Computed values

## Al3FeZr2 in P63/mmc
SOGGA11 results
remark: not the ground state; doubtful
largest local spin magnetic moment μ_spin: 0.477 Bohr magnetons

## Mn3HgS4 in Pmm2, on the lattice of Cd3HgS4
HSE06 results
largest local spin magnetic moment μ_spin: 4.567 Bohr magnetons

## Fe4O8SnTi in I-4m2
PBE+U results
largest local spin magnetic moment μ_spin: 3.730 Bohr magnetons

## Cu2O3SeV in Cm
r2SCAN+D3(BJ) results
largest local spin magnetic moment μ_spin: 0.301 Bohr magnetons

## CmCl3 in P63/m
mTASK results
largest local spin magnetic moment μ_spin: 7.506 Bohr magnetons

## AlPtV in P63/mmc, collinear AFM, moments changing sign from one (0001) plane to the next
PBEsol+SOC results
remark: doubtful
largest local spin magnetic moment μ_spin: 1.328 Bohr magnetons

## BiF5Ni in C2/c, FM configuration
PBEsol results
largest local spin magnetic moment μ_spin: 1.676 Bohr magnetons

## Al2La3O9Ti in P-3m1, at 12 GPa
HSE06 results
largest local spin magnetic moment μ_spin: 0.803 Bohr magnetons

## BrCrSe in C2/m, 120° spiral magnetic order
rVV10 results
largest local spin magnetic moment μ_spin: 2.678 Bohr magnetons
ΔE relative to the FM-initialised state: 59.05 meV per Cr atom

## zinc-blende MnTe
HSE06 results
remark: not the ground state
largest local spin magnetic moment μ_spin: 4.514 Bohr magnetons
expt.: MnTe (P63/mmc): ordered moment = 4.62 μB (single crystal, for Mn, 2 K, single-crystal neutron diffraction)

## CuO2Sn in C2/m, (010)-plane biaxial strain: -3%
HSE12 results
largest local spin magnetic moment μ_spin: 0.738 Bohr magnetons

## MnNNi2Pt in P4/mmm, moments aligned ↑↑↓
HSE06 results
largest local spin magnetic moment μ_spin: 3.929 Bohr magnetons

## As2La2MnS2Zn in P-4m2, (100)-plane biaxial strain: +1%
HSEsol results
largest local spin magnetic moment μ_spin: 4.237 Bohr magnetons

## Cd3Mg4MnS4Te4 in Cm, +1.5% strain applied along the [010] axis
HSE06 results
largest local spin magnetic moment μ_spin: 4.504 Bohr magnetons

## Cr2AlInSe6 in Cm, spins ferromagnetic
HSE06 results
largest local spin magnetic moment μ_spin: 3.202 Bohr magnetons

## Co2O7P2 in P21/c
MGGAC results
largest local spin magnetic moment μ_spin: 2.788 Bohr magnetons